DFT results

With RPBE, we obtain for the (010) surface of BAlN2 (space group Pmn21) (20.2 Å film) an ionization energy of 4.58 eV.
With PBE+D3(BJ), we obtain for an orthorhombic Sr3As4(010) slab (space group No. 43) (13.3 Å thick) an ionization energy of 3.36 eV.
Calculations on a freestanding sheet of rhombohedral ordered GaTe0.5Se0.5 (space group No. 160) (2L) with LDA (remark: doubtful) yield an ionization energy of 4.94 eV.
With r²SCAN+D4, we obtain for a freestanding sheet of monoclinic BiSbSeTe2 (space group No. 12) (1 layer thick) an ionization energy of 5.25 eV.
In the lab, CdS (P63mc) shows an ionisation energy of 7.26 eV (photoemission). Calculations on a wurtzite cadmium sulfide(11-20) slab (space group No. 186) (10.5 Å thick) with HSE06@PBE yield an ionization energy of 6.73 eV.
Calculations on a freestanding sheet of monoclinic Bi2SbAsSeTe5 (space group No. 6) (2L) with HSE06@PBE (remark: doubtful) yield an ionization energy of 4.98 eV.
With GGA-PBEsol, we obtain for a neutral Te vacancy (site 5 of 6) in a sheet of Bi2InSbTe6 (20-atom cell) (remark: doubtful) an ionization energy of 4.70 eV.
Calculations on a zincblende boron phosphide(110) slab (space group No. 216) (6.4 Å thick) with HSE06@PBE yield an ionization energy of 6.22 eV.
With HSE06@PBE, we obtain for a barite-type KO4Cl(001) slab (10.9 Å thick) an ionization energy of 8.82 eV.
When GaAs (F-43m) is measured, the ionisation energy is 5.4 eV (single crystal, (110) face, cleaved surface, photoelectric yield spectra). With r²SCAN, we obtain for a SC16 gallium arsenide(110) slab (7.3 Å thick) (remark: doubtful: the cells may differ in a second way, such as a distortion that only some of them made, so their differences needn't come from the stated change) an ionization energy of 5.04 eV.
Calculations on a freestanding sheet of SnSSe with GGA-PBEsol (remark: doubtful) yield an ionization energy of 6.30 eV.
With r²SCAN, we obtain for a hexagonal gadolinium oxide(0001) slab (space group No. 164) (17.5 Å thick) an ionization energy of 6.15 eV.
Calculations on a (11-20) thin film of ordered Mg0.5Zn0.5Se (ca. 8 Å thick, outermost selenium exchanged for tellurium) with PBE+D3(BJ) yield an ionization energy of 5.73 eV.
Calculations on a (110) thin film of BaTe (barium telluride) (slab thickness of about 10 Å) with PW91 yield an ionization energy of 4.06 eV.
With LAK, we obtain for an antifluorite potassium sulfide(111) slab (4.3 Å thick) an ionization energy of 3.31 eV.
With GGA-PBE, we obtain for a rhombohedral ordered Sn0.25Si0.25Ge0.5(11-20) slab (space group No. 160) (8.2-Å-thick slab passivated with hydrogen) an ionization energy of 4.61 eV.
Calculations on a freestanding sheet of epsilon-indium monoselenide (space group No. 187) (2L) with r²SCAN+rVV10 yield an ionization energy of 5.93 eV.
Calculations on a chalcopyrite silver indium telluride(110) slab (7.0 Å thick) with GGA-PBEsol yield an ionization energy of 5.28 eV.
With HSE, we obtain for a trigonal Hg3SeTe2(11-20) slab (space group No. 156) (4.5 Å thick) an ionization energy of 5.53 eV.
Calculations on a monoclinic ordered LiCl0.75Br0.25(010) slab (space group No. 12) (3.6 Å thick) with GGA-PBEsol yield an ionization energy of 6.83 eV.
In the lab, GaP (F-43m) shows an ionisation energy of 5.86 eV. Calculations on a 2H-gallium phosphide(11-20) slab (11.5 Å thick) with GGA-PBEsol yield an ionization energy of 5.39 eV.
With LDA, we obtain for the (110) surface of chalcopyrite CuAlS2 (space group I-42d) (9.4 Å film) an ionization energy of 5.82 eV.
With r²SCAN+rVV10, we obtain for a freestanding sheet of Bi2Sb4Se9 an ionization energy of 5.65 eV.
With r²SCAN, we obtain for a t-hafnium oxide(100) slab (8.9 Å thick) an ionization energy of 5.29 eV.